First-principles data

PET-OMat-S (machine-learned potential) run on Nb4CrOsB4 in P4/m finished: elastic stiffness coefficient c44 = 193.4 GPa, Hill-averaged Poisson ratio = 0.256, longitudinal sound velocity vl (polycrystalline) = 7.102 km/s, aggregate shear-wave velocity VS = 4.067 km/s, elastic Debye temperature θD = 590.3 K
DFT-LDA run on B13C2 in R-3m finished: density of electronic states g(E) within roughly 0.4 eV on either side of the Fermi level = 0.218 states/eV per atom
hybrid DFT (HSE06) run on CrSn2O6 in P42/mnm, -0.8% uniaxial strain along [110] finished: net magnetic moment μ = 0.22 μB/atom
hybrid DFT (HSE06) run on RbFeF6 in R-3m, spins parallel finished: net magnetic moment μ = 0.38 μB/atom
DFT (PBEsol) run on IrCoZn6 in Pmm2 finished: density of electronic states g(E) within roughly 0.2 eV on either side of the Fermi level = 0.449 states/eV per atom, Hill shear modulus = 53.18 GPa, polycrystalline Young's modulus (Hill) = 142.8 GPa, Hill-averaged Poisson ratio = 0.343, longitudinal sound velocity vl (polycrystalline) = 4.640 km/s, aggregate shear-wave velocity VS = 2.270 km/s
DFT-LDA run on trizinc diarsenide in P-3m1, in the Zn3Sb2 lattice finished: density of electronic states g(E) within roughly 0.2 eV on either side of the Fermi level = 0.256 states/eV per atom
DFT (PBEsol) run on CsRbCdNiF6 in F-43m, ISPIN = 1 finished: energy with respect to the ferromagnetically initialized state = 901.9 meV per Ni atom
AM05 run on antiperovskite Ca3SnO finished: calculated band gap Eg = 0.00 eV
HSE06+BSE run on bismuth(III) fluoride in P6_3/mmc finished: Eb (lowest direct exciton) = 0.780 eV, EX (lowest bright state) = 6.025 eV, optical absorption threshold at 10 per micron = 5.800 eV, optical reflectivity at a wavelength of 589 nm = 12.11 %, index of refraction at 589 nm = 2.067 [expt.: BiF3 (phase not stated): refractive index 1.74 (at 589 nm)]
sX-LDA run on aluminium antimonate in Cmcm finished: calculated band gap Eg = 3.09 eV
LC-ωPBE run on ditantalum pentoxide in Pmmn finished: calculated band gap Eg = 8.99 eV [expt.: Ta2O5 (phase not stated): band gap 4.0 eV]
optPBE-vdW run on RuPdPt6Ge4 in Pm finished: density of electronic states g(E) within roughly 0.4 eV on either side of the Fermi level = 0.363 states/eV per atom
DFT (PBEsol) run on Cu2Sb-type MnAlGe in P4/nmm finished: density of electronic states g(E) within roughly 0.2 eV on either side of the Fermi level = 0.575 states/eV per atom, spin polarization near EF = -46.95 %, maximum local spin moment = 1.783 μ_B, E_MCA (positive: easy axis, negative: easy plane) = 0.078 meV atom⁻¹, MAE per unit volume (positive for easy-axis anisotropy) = 0.868 MJ/m³, orbital moment m_orb of the most strongly magnetic element = 0.020 μ_B [expt.: ordered moment 1.4 μB (powder, for Mn, neutron diffraction), magnetic anisotropy constant 0.97 MJ/m³ (before correction for the dipole–dipole interaction energy, extrapolated to 0 K, by magnetisation measurements, on a single crystal)]
DFT (r2SCAN) run on AuNi4In in Cmmm finished: elastic Debye temperature θD = 296.8 K
RPA@r2SCAN run on rock-salt scandium monoantimonide finished: formation energy from the elements = -1.05 eV atom⁻¹ [expt.: formation enthalpy -224 kJ/mol (298 K, direct synthesis calorimetry)]
DFT (PBEsol) run on Pd2AlGe in P2_1/c (remark: without LO-TO splitting) finished: maximum zone-center phonon frequency (no LO-TO splitting) = 340 cm⁻¹
PET-OMat-S (machine-learned potential) run on K2WCl4I2 in I4/mmm (remark: without LO-TO splitting) finished: maximum zone-center phonon frequency (no LO-TO splitting) = 320 cm⁻¹
HSE06+D3 run on PNO2F6 in C2/m, -1% biaxial strain parallel to (001) finished: calculated band gap Eg = 5.74 eV
r2SCAN+D3(BJ) run on VSSe in Cm finished: ⟨dNN⟩ (V site, 6-fold coordination) = 2.420 Å
WC run on copper(II) cyanamide in R-3m finished: formation energy from the elements = 0.30 eV atom⁻¹
DFT (PBEsol) run on Nb4Co5Ni3 in Pm finished: formation energy from the elements = -0.20 eV atom⁻¹
PBEsol+DMFT run on CoRuAs2 in P2_1/m, in the CoRuP2 lattice finished: largest persistent d-electron local moment in the paramagnet = 0.087 μ_B, maximum short-time (τ = 0) d-shell moment = 1.411 μ_B, quasiparticle mass renormalisation = 1.173
HSE06+D3 run on Sb4As2TeS3 in Cm, -0.8% uniaxial strain along [010] finished: calculated band gap Eg = 0.58 eV
EAM (force field) run on Cu3AuPd6 in C2 finished: B0 = 169 GPa